Computed values

[SevenNet-l3i5 (machine-learned potential)] LaNaOS (space group P4/nmm): c44 = 21.67 GPa, Voigt-Reuss-Hill Poisson ratio ν_VRH = 0.297, longitudinal sound velocity vl (polycrystalline) = 4.855 km s⁻¹, polycrystalline shear wave velocity = 2.608 km s⁻¹, Debye temperature from elastic constants = 319.3 K
[r2SCAN+D3(BJ)] Te2As2S (space group R-3m): heat of formation = -0.1 eV atom⁻¹
[AM05] Zn3Se2Te (space group Imm2): hole effective mass (harmonic mean over directions) = 0.210 mₑ
[r²SCAN] ordered Sn0.25Si0.75 (space group Cmcm): polycrystalline shear wave velocity = 3.835 km s⁻¹, Debye temperature from elastic constants = 441.8 K
[HSE] Ca4PbTe5 (space group I4/mmm): lowest zone-centre optic mode frequency (negative when imaginary) = 28.87 cm^-1
[PET-OMAD-S (machine-learned potential)] AgInSn (space group Ima2) (remark: without LO-TO splitting): highest phonon wavenumber at q = 0 (without LO–TO splitting) = 172 cm^-1
[GGA-PBEsol] Zr2TiRh9 (space group P-3m1): N(E) within ~0.4 eV of EF = 0.893 states/eV per atom, G_Hill = 129.6 GPa, E_VRH = 330.4 GPa, c11 = 442.4 GPa, c12 = 158.6 GPa, c13 = 132.3 GPa
[SevenNet-l3i5 (machine-learned potential)] TiNiC (space group P-62m): lowest zone-centre optic mode frequency (negative when imaginary) = 143.6 cm^-1
[SevenNet-0+D3(BJ) (machine-learned potential)] alpha-N (space group Pa-3), 4.5 GPa (remark: without LO-TO splitting): highest phonon wavenumber at q = 0 (without LO–TO splitting) = 2482 cm^-1 [experiment: N2 (Pa-3) at ambient pressure: highest zone-centre phonon = 2328 cm⁻¹ (Raman)]
[PET-OMAD-S (machine-learned potential)] RbBeSb (space group P-6m2): c44 = 14.85 GPa, Voigt-Reuss-Hill Poisson ratio ν_VRH = 0.197, longitudinal sound velocity vl (polycrystalline) = 3.917 km s⁻¹, polycrystalline shear wave velocity = 2.405 km s⁻¹, Debye temperature from elastic constants = 258.2 K
[r²SCAN] Ca2MgY (space group P4mm): ab-plane electron-phonon resistivity at 300 K = 46.43 μΩ cm, phonon resistivity ρph parallel to c at T = 300 K = 39.00 μΩ cm, EPC constant λ = 0.311, average distance an electron travels between collisions at 300 K = 4.823 nm
[r²SCAN] hexagonal BN, [1-100], [0001] shear strain component = +3%: calculated minimum direct band gap = 5.207 eV [experiment: BN (hexagonal (h-BN), P63/mmc): smallest direct gap = 6.45 eV (film, doped, 300 K, photocurrent excitation spectroscopy)]
[PET-OMAD-S (machine-learned potential)] Ag2CuAl (space group Pmmm): lowest zone-centre optic mode frequency (negative when imaginary) = 97.44 cm^-1
[LDA+SOC] Zr3TaC (space group Pm-3m): lowest zone-centre optic mode frequency (negative when imaginary) = 123.3 cm^-1
[HSE] ordered InP0.5As0.5 (space group P3m1): calculated minimum direct band gap = 0.825 eV
[HSE] LiOsF6 (space group R-3): lowest zone-centre optic mode frequency (negative when imaginary) = 52.91 cm^-1